crystal & symmetry & case & functional & remark & result & experiment \\
\hline
ScMoV4 & F-43m & - & PET-OMAD-S (machine-learned potential) & without LO-TO splitting & maximum zone-center phonon frequency (no LO-TO splitting) 352 cm⁻¹ & - \\
Cd3SSe2 & Cm & - & DFT (PBEsol) & - & lattice parameter a 7.333 Å; lattice parameter b 4.243 Å; unit cell dimension c 10.39 Å; crystal density 5.415 g/cm^3; ⟨dNN⟩ 2.576 Å; average bond length from Se to its 4 closest atoms 2.621 Å & - \\
AlOCl & Pmmn & - & M06-2X & - & calculated band gap 10.1 eV & - \\
VMoNi10 & P-1 & - & HISS & - & density of states N(E) averaged over approximately EF ± 0.4 eV 0.506 states/eV per atom & - \\
CaGe4O9 & C2 & +1% biaxial strain in the (010) plane, other dimensions held & r2SCAN meta-GGA & - & elastic strain energy 2.371 meV atom⁻¹; mean in-plane stress σ∥ (positive = tensile) 3.069 GPa & - \\
InGaAlAs3 & Pmm2 & - & PBEsol+D3(BJ) & doubtful: it includes the strain energy of another functional's geometry & ΔEf -0.2 eV atom⁻¹ & - \\
Ga2AlN3 & I-4m2 & -1.6% uniaxial strain along [110] & LC-ωPBE & - & calculated band gap 9.4 eV & Ga2AlN3 (alloy, P63mc): band gap 4.09 eV (film, photoluminescence peak) \\
TiTaGaC & P-3m1 & - & HSE06 hybrid DFT & - & minimum optical phonon frequency ω_min at the Γ point (imaginary modes negative) 79.60 cm⁻¹ & - \\
CaYAu2Ge2 & P-3m1 & - & PET-OMat-S (machine-learned potential) & without LO-TO splitting & maximum zone-center phonon frequency (no LO-TO splitting) 195 cm⁻¹ & - \\
AuNO2F6 & P2/m & at 2 GPa & r2SCAN+D3(BJ) & doubtful & cell volume per atom 12 Å³/atom & - \\
RbCd4P2As & R-3m & - & r2SCANh & - & calculated band gap 0.7 eV & - \\
Sc4PAsBiSb & P2/m & - & DFT (PBEsol) & - & density of states N(E) averaged over approximately EF ± 0.2 eV 0.269 states/eV per atom & - \\